DFT results

1. RuIrSi4 [R-3m]: SCAN electronic density of states near the Fermi level (within about 0.2 eV) 0.376 states/eV per atom
2. Zn4S3Te [P3m1]: r²SCAN V/N 22 Å³/atom
3. GeSb2Te4 [I-4m2]: PBE V/N 33 Å³/atom
4. LaAlO3 [I4/mcm], +2% biaxial strain in the (001) plane: PBE strain energy 8.239 meV per atom, ⟨σ_∥⟩ (tension positive) 5.947 GPa
5. HfSi₃C₄ [P3m1, No. 156], at 20 gigapascals: PBE directionally averaged hole effective mass (harmonic mean) 2.457 m_0
6. Pb₃SnTi₂O₉ [P4/mmm, No. 123]: PBE0 calculated bandgap energy 3.7 eV
7. Ga₃AlN₄ [Pm, No. 6], uniaxial strain ∥ [010]: -1.2%: HSE06@PBE calculated min. direct gap 3.721 eV [observed: Ga3AlN4 (alloy, P63mc): band gap = 3.95 eV (film, 106 nm, 300 K, spectroscopic ellipsometry)]
8. WGe₂ (tungsten digermanide) [P6₂22, No. 180]: r²SCAN single-crystal elastic constant C33 376.4 GPa, single-crystal elastic constant C44 105.3 GPa, ν (Hill average) 0.258, polycrystalline longitudinal elastic wave velocity v_l 5.255 km s⁻¹, isotropic aggregate V_S 3.003 km s⁻¹, elastic-constant Debye temperature T_D 402.2 K
9. Sr₂ZrSnO₆ [C2/m, No. 12], +0.75% isotropic strain within the (001) plane: PBE m_e* 0.49 m_0
10. SrGeMoO₆ [P312, No. 149]: PET-MAD-S 1.6 (machine-learned potential) single-crystal elastic constant C44 39.05 GPa, ν (Hill average) 0.323, polycrystalline longitudinal elastic wave velocity v_l 5.878 km s⁻¹, isotropic aggregate V_S 3.003 km s⁻¹, elastic-constant Debye temperature T_D 422.7 K
11. Na₃VAs₂Cl₂ [Fmm2, No. 42], at 0.5 gigapascals: AM05 directionally averaged hole effective mass (harmonic mean) 0.404 m_0
12. Sr₂ZrHfS₆ [P3̄m1, No. 164]: PBE ΔH_f -1.7 eV/atom
13. MoSTe, 2D sheet: AM05 (remark: doubtful) VBM depth below vacuum 4.4 eV
14. Cu (copper) [Fm3̄m, No. 225], at 16 gigapascals: PBE+D3(BJ) V/N 10 Å³/atom [observed: Cu (Fm-3m) at ambient pressure: volume = 11.79 Å³/atom (293 K, diffraction)]
15. Cd₂SnGeO₆ [R3, No. 146]: PET-OMat-S (machine-learned potential) lowest Γ-point phonon frequency excluding acoustic modes (imaginary reported as negative) 83.69 cm⁻¹
16. SbNbO₄ [P1̄, No. 2], constrained to the AsNbO₄ lattice: LDA calculated bandgap energy 2.3 eV [observed: unstrained SbNbO4 (Pna21): band gap = 3.1 eV (powder)]